Computed values

Calculations on WRh3 [P63/mmc] with HSE06 yield an E_f of -0.35 eV/atom.
Calculations on cadmium cyanamide [I4̄2d] (biaxially strained by -1.5% in the (100) plane) with r2SCAN yield a calculated E_gap of 2.81 eV.
With PBEsol, we obtain for In₂Al₂AsSb₃ [P4̄m2] (lattice parameters set to In₂Al₂PSb₃ values) (remark: without LO-TO splitting) an ω_max(Γ) of 334 cm-1.
With r2SCAN, we obtain for CsRb3H4Se4 [P1] (-1% uniaxial strain along [100]) a static relative permittivity of 5.8.
With LC-ωPBE, we obtain for Cd3BeS3Te [R3m] an atomic volume of 23.5 Å^3/atom.
Calculations on the strontium silver cadmium phosphide Sr₃Ag₂Cd₂P₄ [P3̄m1] with r2SCAN yield a reciprocal of the direction-averaged inverse hole effective mass of 0.138 m₀, a G_Hill of 38.35 GPa, a Young's modulus (Voigt–Reuss–Hill average) of 95.03 GPa, an elastic constant C11 of 131.3 GPa and an elastic constant C12 of 43.05 GPa.
With r2SCAN, we obtain for the zirconium titanium niobium nitride ZrTiNb₂N₄ [Pmm2] a resistivity ρ at 300 K of 29.0 micro-ohm cm.
With LDA, we obtain for TlSe-type InGaSe2 [I4/mcm] an E_f of -0.49 eV/atom.
Calculations on MgPtAgIn intermetallic [F4̄3m] with r2SCAN yield a resistivity ρ at 300 K of 7.5 micro-ohm cm.
With Stillinger-Weber (force field), we obtain for the cadmium mercury selenide CdHgSe₂ [Cm] (biaxially strained by -1.5% in the (001) plane) an energy relative to the unstrained structure of 3.567 meV per atom and a mean in-plane stress (negative in compression) of -1.386 GPa.
With SG4, we obtain for SrSn2Ge2 [P-3m1] an atomic volume of 26.9 Å^3/atom.
With vdW-DF3-opt2, we obtain for MgSc₂Zr intermetallic [P4/mmm] an E_f of -0.05 eV/atom.
With B3PW91, we obtain for CrN2 [P-6m2] a calculated smallest direct gap of 1.715 eV.
With r2SCAN+D3(BJ)-ATM, we obtain for the sodium hafnium oxide Na₂Hf₂O₅ [C2/m] (remark: doubtful: it includes the strain energy of another functional's geometry) an E_f of -2.99 eV/atom.
Calculations on AgPt intermetallic [P4/mmm] (1/1 superlattice) with r2SCAN yield a resistivity ρ at 300 K of 7.0 micro-ohm cm.
Calculations on HfTiNbAu intermetallic [P4mm] with PBEsol+DMFT yield a largest long-lived d-shell local moment in the paramagnetic state of 0.176 Bohr magnetons, a maximum equal-time d-shell moment of 1.753 Bohr magnetons and a quasiparticle mass renormalisation of 1.121.
With HSE06, we obtain for the titanium hafnium carbide TiHfC₂ [R3̄m] an atomic volume of 11.3 Å^3/atom.
In the lab, Co2MnGa (Fm-3m) shows a net moment of 1.02 μB/atom (at 5 K, by SQUID magnetometry, on a single crystal). Calculations on Heusler Co₂MnGa [Fm3̄m] (+1.6% uniaxial deformation along [110], cell otherwise fixed) with LDA yield a magnetization M of 1.02 Bohr magnetons per atom.
Calculations on Pb₄GeSn₃ [Cm] with r2SCAN yield a D(E) averaged from about 0.2 eV below to about 0.2 eV above EF of 0.167 states/eV per atom.
With PBEsol, we obtain for MgHg₃S₃Se [R3m] (lattice parameters set to CdHg₃S₃Se values) a mean NN distance of 2.544 angstrom and a ⟨dNN⟩ (Mg site, 4-fold coordination) of 2.505 angstrom.
Calculations on W₃NbMo₂Ru₃Ni₃ [P1̄] with r2SCAN+rVV10 yield an atomic volume of 13.9 Å^3/atom.
Calculations on YInSSe [R3m] with r2SCAN yield an elastic constant C13 of 13.47 GPa, an elastic constant C33 of 41.61 GPa, an elastic constant C44 of 9.76 GPa, a Poisson's ratio (Voigt–Reuss–Hill average) of 0.270, a longitudinal sound speed in the polycrystalline material of 3.296 km/s and an isotropic aggregate VS of 1.851 km/s.
Calculations on MgSiAs2 [Pna21] with r2SCAN+D3(BJ) yield an average ε∞ of 8.591 and an orientationally averaged refractive index in the long-wavelength limit of 2.931.
With HSE06, we obtain for the copper cobalt palladium arsenide CuCoPd₂As₂ [P4̄m2] a calculated E_gap of 0.00 eV.